Calculations on YPd2Ga (space group Pnma) with r²SCAN yield a magnetic moment per atom of 0.00 μB per atom.
With r²SCAN, we obtain for Sr5Bi3O12 (11-2) (space group P-1) a valence band maximum below the vacuum level of 5.26 eV.
With r2SCAN+rVV10, we obtain for Ta4Ru (121) (space group I4/m) an electron work function of 4.74 eV.
With r2SCAN+rVV10, we obtain for LaSb3O9 (space group Cmcm) a magnetic moment per atom of 0.00 μB per atom.
With r2SCAN+rVV10, we obtain for CrGe8As7Te20 (space group Cm) a calculated density of 6.27 g cm⁻³, an E_hull (compound itself excluded from the hull) of 33 meV/atom and an atomization energy per atom of 3.03 eV atom⁻¹.
Calculations on the (10-10) surface of Sc6NiSb2 (space group P-62m) with r²SCAN yield an electron work function of 3.58 eV.
With r2SCAN+U, we obtain for ZnCoFe4O8 (space group F-43m) a V/N of 10.8 A^3/atom.
Calculations on pyrochlore Y2V2O7 with r2SCAN+U yield a G-modulus of 97 GPa and a Young's modulus (Y) of 253 GPa.
With HSE06, we obtain for ScO2 (space group C2/m) a theoretical bandgap energy of 5.31 eV.
With r²SCAN, we obtain for KYP2O7 (space group P21/m) a V/N of 15.4 A^3/atom.
Calculations on TaS5 (space group P21/m) with rev-vdW-DF2 yield a magnetic moment per atom of 0.00 μB per atom.
Calculations on Al2S3 (space group Cc) with r²SCAN yield a bulk modulus K of 36 GPa.
Calculations on Ba3SnO4 (021) (space group P21/c) with r²SCAN yield a valence band maximum below the vacuum level of 2.80 eV.
With r²SCAN, we obtain for CdGa4Sb4S (space group I-4) (remark: no self-trapped carrier was found) an energy gain upon hole self-trapping of 0.00 eV.
Calculations on La3Rh4Ge4 (space group Immm) with r²SCAN yield a formation energy from the elements of -1.00 eV atom⁻¹.
Calculations on YCo2GeC (111) (space group Cmcm) with r²SCAN yield a surface energy of 1.98 J/m².
With r²SCAN, we obtain for MgIr7 (space group Fm-3m) a bulk modulus K of 323 GPa.
With r2SCAN+D4, we obtain for AgHgBr3 (010) (space group P21/m) (remark: may be polar) a surface energy of 0.30 J/m².
Calculations on La2Zn3Ga5 (120) (space group Ibam) with r²SCAN yield a surface energy of 0.99 J/m².
With r²SCAN, we obtain for ZrGa2 (100) (space group Cmmm) a surface energy of 1.25 J/m².
Calculations on NdZnSbO (space group P4/nmm) with G₀W₀@r2SCAN (remark: 4f levels left out) yield a theoretical G₀W₀ gap of 0.92 eV.
Calculations on monoclinic tungsten dioxide with r²SCAN yield a formation energy from the elements of -2.10 eV atom⁻¹. Experimentally, WO2 (P21/c) has a formation enthalpy of -589.9 kJ/mol.
Calculations on Co2ZnB (space group C2/m) with GGA-PBEsol yield a maximum local moment m_max of 0.54 μ_B, a spontaneous magnetization of 0.00 T, an abs(P(E_F)) of 0.00 % and a lowest energy among non-FM spin configurations, referenced to FM of -5 meV per magnetic atom.
With r2SCAN+D4, we obtain for Nb3Se2 (space group I4/mmm) an energy barrier for interlayer sliding of 4.02 meV/Å² and a sliding barrier ΔE_slide (larger value if there are two inequivalent gaps) of 4.02 meV/Å².
With r²SCAN, we obtain for W2OsB2 (space group Pnnm) a magnetic moment per atom of 0.00 μB per atom.
Calculations on Ag8In3 (space group P21/m) with r²SCAN yield a formation energy from the elements of -0.05 eV atom⁻¹.
With r²SCAN, we obtain for Ti3Cu (space group P4/mmm) a magnetic moment per atom of 0.00 μB per atom.
With the study of a defect (r2SCAN+rVV10, against HSE06's band edges), we obtain for H_{i} in PdSiSe3 (space group C2/m) a defect formation energy E_f (E_F at midgap, most favorable chemical potentials) of 1.18 eV.
With r²SCAN, we obtain for ScMg2 (space group Cmcm) a G-modulus of 24 GPa and a Young's modulus (Y) of 62 GPa.
With r²SCAN, we obtain for the (111) face of ScGe2 (scandium digermanide) (space group Cmcm) an electron work function of 4.14 eV.
Calculations on γ-In2S3 (space group P-3m1) with r2SCAN+rVV10 yield a calculated density of 4.78 g cm⁻³, an E_hull (compound itself excluded from the hull) of 34 meV/atom and an atomization energy per atom of 3.64 eV atom⁻¹. In experiments on it, the density is 4.75 g/cm³ (γ, layered, stabilised with As). In experiments on In2S3 (I41/amd), the cohesive energy is 3.45 eV per atom (heats of formation).
With r²SCAN, we obtain for Sc3Ni2 (111) (space group P-1) (no spin) a surface energy of 1.36 J/m².